{"compound": "Br3Cs2I3Sn", "space_group": "#42", "system": "(100) biaxial strain, ε = -1.2%", "method": "DFT-PBE", "V/N [Å3/atom]": 44.0}
{"compound": "YNbO4 (yttrium orthoniobate)", "space_group": "#4", "method": "DFT-PBEsol", "V/N [Å3/atom]": 11.8, "expt.": "YNbO4 (C2/c): volume = 12.22 Å³/atom (diffraction)"}
{"compound": "InF3 (indium(III) fluoride)", "space_group": "#221", "method": "r2SCAN+SOC", "V/N [Å3/atom]": 17.8, "expt.": "InF3 (R-3c): volume = 15.19 Å³/atom (diffraction)"}
{"compound": "Pb3Ge5", "space_group": "P3m1", "method": "PET-OMat-S (machine-learned potential)", "V/N [Å3/atom]": 30.9}
{"compound": "Ag5BiInO6", "space_group": "#149", "method": "MACE-MPA-0 (machine-learned potential)", "V/N [Å3/atom]": 15.4}
{"compound": "CaF2 (calcium difluoride)", "space_group": "#26", "method": "vdW-DF", "V/N [Å3/atom]": 14.8, "expt.": "CaF2 (Fm-3m): volume = 13.59 Å³/atom (diffraction)"}
{"compound": "ordered AlAs0.5Sb0.5", "space_group": "#156", "method": "PET-MAD-S 1.6 (machine-learned potential)", "V/N [Å3/atom]": 26.2}
{"compound": "O6PbSrTi2", "space_group": "#38", "method": "DFT-PBE", "V/N [Å3/atom]": 13.7}
{"compound": "Al6Co2CuNi3", "space_group": "#8", "method": "PET-OMat-S (machine-learned potential)", "V/N [Å3/atom]": 12.1}
{"compound": "L12 Ag3Au", "method": "DFT-PBEsol", "V/N [Å3/atom]": 16.7}
{"compound": "ordered Mg0.5Cd0.5Se", "space_group": "#156", "method": "PET-OMat-S (machine-learned potential)", "V/N [Å3/atom]": 28.4}
{"compound": "ordered Sc0.75Ga0.25N", "space_group": "#166", "system": "+2.25% [11-20] uniaxial strain", "method": "DFT-PBEsol", "V/N [Å3/atom]": 10.9}
{"compound": "Pb2BiTaO6", "space_group": "R-3", "system": "+1% uniaxial strain along [11-20]", "method": "DFT-PBE", "V/N [Å3/atom]": 15.6}
{"compound": "ordered PtGe0.25Si0.75", "space_group": "#26", "method": "DFT (r2SCAN)", "V/N [Å3/atom]": 15.4}
{"compound": "Re3MoO12", "space_group": "P4/mmm", "method": "DFT-PBE", "V/N [Å3/atom]": 13.5}
{"compound": "CoIrNi2Si4", "space_group": "#6", "system": "(001) biaxial strain, ε = -1.5%", "method": "GFN1-xTB (tight binding)", "remark": "doubtful: it relaxed to a cell whose proportions differ from the given one's by over 8%", "V/N [Å3/atom]": 13.6}
{"compound": "MoGeSi", "space_group": "P21/m", "system": "+3% uniaxial strain along [100]", "method": "DFT-PBE", "V/N [Å3/atom]": 15.4}
{"compound": "AlNiY", "space_group": "#189", "method": "LAK", "V/N [Å3/atom]": 18.7}
{"compound": "ZrTiO4", "space_group": "P21/m", "system": "at 2.5 GPa", "method": "PET-OMat-S (machine-learned potential)", "V/N [Å3/atom]": 11.0}
{"compound": "PbSb2Sn", "space_group": "#160", "method": "DFT-PBE", "V/N [Å3/atom]": 32.1}
{"compound": "MgN4PbTa2", "space_group": "#119", "method": "PET-OMat-S (machine-learned potential)", "V/N [Å3/atom]": 12.1}
{"compound": "BrHgPSr", "space_group": "#25", "system": "+2% [010] uniaxial strain", "method": "MACE-MPA-0+D3(BJ) (machine-learned potential)", "V/N [Å3/atom]": 31.0}
{"compound": "Ir2NbO8Rh", "space_group": "#44", "method": "DFT (LDA)", "V/N [Å3/atom]": 10.6}
{"compound": "hexagonal chromium disilicide", "system": "+1.2% [0001] uniaxial strain", "method": "rSCAN", "V/N [Å3/atom]": 11.7, "expt.": "unstrained CrSi2 (P6422): volume = 12.02 Å³/atom (diffraction)"}
{"compound": "Na5RbS6", "space_group": "#38", "system": "(010) biaxial strain, ε = -1.5%", "method": "WC", "V/N [Å3/atom]": 24.0}
{"compound": "CaF2-type cobalt disilicide", "system": "(001) biaxial strain, ε = +2%", "method": "PW91", "V/N [Å3/atom]": 13.2, "expt.": "unstrained CoSi2 (Fm-3m): volume = 12.87 Å³/atom (diffraction)"}
{"compound": "FeS3SeTi2", "space_group": "#8", "method": "DFT-PBEsol", "V/N [Å3/atom]": 15.1}
{"compound": "S2SiTa2", "space_group": "#166", "system": "(0001) biaxial strain, ε = -1.5%", "method": "PBE+D3(BJ)", "V/N [Å3/atom]": 17.9}
{"compound": "ordered W0.5Mo0.5O3", "space_group": "#99", "method": "PET-MAD-S 1.6 (machine-learned potential)", "V/N [Å3/atom]": 14.1}
{"compound": "CoCuNiPt", "space_group": "#47", "system": "(100) biaxial strain, ε = -1.5%", "method": "EAM (force field)", "V/N [Å3/atom]": 11.6}
{"compound": "ordered Si0.5Sn0.5", "space_group": "#156", "system": "(0001) biaxial strain, ε = -1.5%", "method": "DFT-PBE", "V/N [Å3/atom]": 27.2}
{"compound": "Co3Mn", "space_group": "#221", "method": "MACE-MPA-0 (machine-learned potential)", "V/N [Å3/atom]": 11.2}